DFT results

orthorhombic YCo₂Cu₂Al intermetallic [Cmmm, no. 65]
functional: DFT-PBEsol
bulk modulus: 139 GPa

cubic YPt intermetallic [Pm-3m, no. 221]
functional: DFT (r2SCAN)
bulk modulus: 121 GPa

tetragonal barium iron arsenide (BaFe₂As₂) [I4/mmm, no. 139]
functional: DFT (r2SCAN)
bulk modulus: 60 GPa
observed: bulk modulus 65.7 GPa (tetragonal ThCr2Si2-type, 300 K, high-pressure synchrotron powder XRD)

triclinic Sb₂Si₃S₆ [P-1, no. 2]
functional: r2SCAN+rVV10
bulk modulus: 19 GPa

tetragonal lithium manganese antimonide (LiMnSb) [P4/nmm, no. 129]
functional: r2SCAN+rVV10
bulk modulus: 34 GPa

orthorhombic YCu₂ intermetallic [Imma, no. 74], no spin
functional: DFT (r2SCAN)
bulk modulus: 87 GPa

trigonal indium chromium telluride (In₂CrTe₄) [P-3m1, no. 164]
functional: r2SCAN+rVV10
bulk modulus: 28 GPa

tetragonal rubidium nickel oxide (RbNiO₂) [I-42d, no. 122]
functional: DFT (r2SCAN)
bulk modulus: 66 GPa

rhombohedral SmPt₃Al₉ intermetallic [R32, no. 155]
functional: DFT-PBEsol
bulk modulus: 124 GPa

Ni2SnO4 [Cmmm]
functional: r2SCAN+U
bulk modulus: 134 GPa

NiMoO3 [P-1]
functional: r2SCAN+U
bulk modulus: 183 GPa

trigonal MnIr₃Ga₂ intermetallic [P-3m1, no. 164]
functional: DFT (r2SCAN)
bulk modulus: 240 GPa